Calculated properties

## rock salt ZnS
DFT (PBE) results
remark: doubtful
density of states N(E) averaged over approximately EF ± 0.4 eV: 0.089 states/eV per atom

## fcc Cu
DFT (PBE) results
density of states N(E) averaged over approximately EF ± 0.4 eV: 0.287 states/eV per atom

## fcc Ni
DFT (LDA) results
density of states N(E) averaged over approximately EF ± 0.4 eV: 1.643 states/eV per atom
spin polarisation near the Fermi level: -62.80 %
largest atomic spin magnetic moment: 0.637 Bohr magnetons
experiment: ordered moment 0.62 μB (for Ni, neutron scattering)

## As4P in Cm, Ge at the As position (site 3 of 8), 1 in every 24 substituted
DFT (LDA) results
density of states N(E) averaged over approximately EF ± 0.4 eV: 0.160 states/eV per atom

## pyrite-type CuSe2
DFT (PBEsol) results
density of states N(E) averaged over approximately EF ± 0.4 eV: 0.567 states/eV per atom

## GeSi2C2Sn in P3m1, Ga at the Ge position, with 25% gallium
DFT (LDA) results
density of states N(E) averaged over approximately EF ± 0.4 eV: 0.129 states/eV per atom

## SnAgSe2 in R-3m, Pb at the Sn position, with 14.3% lead
DFT (PBE) results
density of states N(E) averaged over approximately EF ± 0.4 eV: 0.289 states/eV per atom

## PbAlZr4 in P-6m2, Sc at the Zr position (next to 2 Al, 3 Pb and 6 Zr), 1 in every 24 substituted
DFT (PBEsol) results
density of states N(E) averaged over approximately EF ± 0.4 eV: 0.808 states/eV per atom

## NbTiSi4 in F222, neutral antisite Ti on the Nb sublattice, 36 atoms per supercell
DFT (PBE) results
density of states N(E) averaged over approximately EF ± 0.4 eV: 0.277 states/eV per atom

## BiCuO3 in R-3c
DFT (PBEsol) results
density of states N(E) averaged over approximately EF ± 0.4 eV: 0.633 states/eV per atom

## ordered Si1.5Ge0.5C in I-4m2
DFT (PBEsol) results
density of states N(E) averaged over approximately EF ± 0.4 eV: 0.222 states/eV per atom

## Nb5CN4 in I4/m, neutral Nb vacancy (next to 2 C and 4 N), 30-atom cell
DFT (PBE) results
density of states N(E) averaged over approximately EF ± 0.4 eV: 0.288 states/eV per atom